Simulation summary

According to PBEsol, CsCl-type CaPd has a K_0 of 63 GPa.
According to PET-OMat-S (machine-learned potential), Ti2AlCu in P4mm has a K_0 of 115 GPa.
According to PET-MAD-S 1.6 (machine-learned potential), WIr2Cu in P4/mmm has a K_0 of 242 GPa.
According to PBE+D3(BJ), CdI2-type ZnH2O2 has a K_0 of 60 GPa.
At the SevenNet-l3i5 (machine-learned potential) level, HfNbC2 in P-3m1 shows a K_0 of 258 GPa.
At the PET-OMat-S (machine-learned potential) level, NbHfCN in P4/mmm shows a K_0 of 264 GPa.
At the PBEsol level, CdPb3 in Pm-3m shows a K_0 of 48 GPa.
According to PET-OMAD-S (machine-learned potential), WVC in I-4m2 has a K_0 of 232 GPa.
Experimentally, LaP (Fm-3m) at ambient pressure has a bulk modulus of 67 GPa. At the PBEsol level, rock-salt lanthanum monophosphide in Fm-3m (at 6 GPa) shows a K_0 of 100 GPa.
At the PET-OMat-S (machine-learned potential) level, HfZr2N3 in P-3m1 shows a K_0 of 240 GPa.
According to PET-OMAD-S (machine-learned potential), InAl3Sb4 in R3m has a K_0 of 49 GPa.
According to PBEsol, antifluorite disodium selenide in Fm-3m has a K_0 of 26 GPa.
According to LDA, fluorite-type niobium dihydride has a K_0 of 200 GPa.
Experiment gives MgGeO3 (R-3) a bulk modulus of 195 GPa (ilmenite, diamond-anvil powder XRD). According to PBEsol, ilmenite-type magnesium metagermanate in R-3 has a K_0 of 178 GPa.
At the r2SCAN level, TaWTi2 in F-43m (remark: doubtful) shows a K_0 of 177 GPa.
At the PET-OMAD-S (machine-learned potential) level, dolomite-type MgCdC2O6 in R-3 shows a K_0 of 106 GPa.
According to PET-OMAD-S (machine-learned potential), Pt2Ga3 in P-3m1 has a K_0 of 139 GPa.
At the PET-MAD-S 1.6 (machine-learned potential) level, HgCdS2 in P3m1 shows a K_0 of 57 GPa.
At the PBEsol level, LuAu2 in I4/mmm shows a K_0 of 127 GPa.
Experimentally, CsI (Pm-3m) has a bulk modulus of 12.5 GPa (isothermal, piston-cylinder compression). According to LDA, CsCl-type caesium iodide has a K_0 of 17 GPa.
In experiments on Sn (diamond cubic (alpha), Fd-3m) at ambient pressure, the bulk modulus is 43 GPa. At the PBEsol level, alpha-elemental tin (at 6 GPa) shows a K_0 of 69 GPa.
According to PBEsol, Li2HCl in P4/mmm has a K_0 of 34 GPa.
According to PET-OMat-S (machine-learned potential), Mo3Al in Pm-3m has a K_0 of 204 GPa.
According to r2SCAN, TaIrNiAl in P4mm has a K_0 of 233 GPa.
At the PBEsol level, InAlN2 in R3m (+1% biaxial strain in the (0001) plane) shows a K_0 of 153 GPa.
At the PET-OMat-S (machine-learned potential) level, Ga2AlNAs2 in I-4m2 shows a K_0 of 82 GPa.
At the PBEsol level, RhPt in P4/mmm shows a K_0 of 294 GPa.
According to PBEsol, Ge5Sn in I-4m2 has a K_0 of 61 GPa.
At the PBEsol level, SnGe in F-43m (-1.6% biaxial strain in the (001) plane) shows a K_0 of 58 GPa.
At the PET-OMAD-S (machine-learned potential) level, ZrSiO in P4/nmm shows a K_0 of 176 GPa.
According to PBEsol, AgAl3 in I4/mmm has a K_0 of 92 GPa.
Experiment gives MgS (Fm-3m) a bulk modulus of 78.9 GPa. According to PET-OMAD-S (machine-learned potential), rock-salt magnesium monosulfide has a K_0 of 71 GPa.